| Compound | Space group | Case | Method | Remark | Result | observed |
|---|---|---|---|---|---|---|
| GaAl2BSb4 | Pmm2 | - | GGA-PBEsol | - | VRH shear modulus G 33.64 GPa; E<sub>VRH</sub> 85.10 GPa; ν<sub>H</sub> 0.265; empirical Vickers hardness estimate 5.079 GPa; aggregate compressional wave velocity V<sub>P</sub> 4.595 km s⁻¹; polycrystalline transverse sound velocity 2.598 km s⁻¹ | - |
| Mg2ZnTe3 | P-3m1 | - | TM | - | density of electronic states g(E) within roughly 0.2 eV on either side of the Fermi level 0.192 states/eV per atom | - |
| SnPb<sub>2</sub>F<sub>8</sub> | C2/m, no. 12 | - | r²SCAN | - | electron effective mass 0.89 m₀ | - |
| Ba<sub>2</sub>H<sub>2</sub>AtCl | P4mm, no. 99 | - | HSE | doubtful: it includes the strain energy of another functional's geometry | alloy formation enthalpy from the P4/nmm parent compounds BaHAt and BaHCl 21.70 meV/atom | - |
| InGa3Sb4 | P-4m2 | - | GGA-PBEsol | - | cell volume per atom 30.0 Å³/atom | - |
| Al4N3P | P3m1 | - | r2SCAN+SOC | - | ΔH<sub>f</sub> -1.14 eV per atom | - |
| ZnAl2Se4 | P-42m | +1.5% uniaxial strain along [110], other dimensions held | r²SCAN | - | static relative permittivity 8.6 | - |
| diyttrium carbide electride | R-3m, no. 166 | +3% shear strain between [11-20] and [1-100] | r²SCAN | - | density of electronic states g(E) within roughly 0.2 eV on either side of the Fermi level 0.763 states/eV per atom; Fermi velocity averaged over the Fermi surface 2.329 10⁵ m/s; strain energy 3.344 meV/atom; shear stress 1.550 GPa | - |
| TlKS<sub>3</sub> | Cmc2<sub>1</sub>, no. 36 | +1.12% shear strain between [001] and [010] | GGA-PBEsol | doubtful | mean clamped-ion dielectric constant 7.758; directionally averaged long-wavelength refractive index 2.785 | - |
| PdPtTi<sub>4</sub> | P4/mmm, no. 123 | - | mBEEF | - | density of electronic states g(E) within roughly 0.2 eV on either side of the Fermi level 0.554 states/eV per atom | - |
| Al<sub>3</sub>CoAg<sub>2</sub> | P4/mmm, no. 123 | - | HISS | - | lowest zone-centre optic mode frequency (negative when imaginary) 70.05 cm^-1 | - |
| wurtzite mercury telluride | - | - | Stillinger-Weber (force field) | - | cell volume per atom 33.7 Å³/atom | HgTe (F-43m): volume 34.01 Å³/atom (diffraction) |
| NiCo<sub>2</sub>Fe<sub>3</sub> | P2/m, no. 10 | - | LDA | - | density of electronic states g(E) within roughly 0.4 eV on either side of the Fermi level 1.151 states/eV per atom; spin polarization near E<sub>F</sub> -51.61 %; highest spin magnetic moment among all atomic sites 2.551 Bohr magnetons | - |
| Pt<sub>3</sub>CaP | I4mm, no. 107 | - | r²SCAN | - | ρ(300 K) 50.2 μΩ cm | - |
| Be2CuGaSe4 | I-42m, no. 121 | - | r²SCAN | - | calculated minimum direct band gap 2.079 eV | - |
| InGaN2 | R-3m | +0.8% biaxial strain in the (10-10) plane | PET-OMAD-S (machine-learned potential) | - | cell volume per atom 11.1 Å³/atom | - |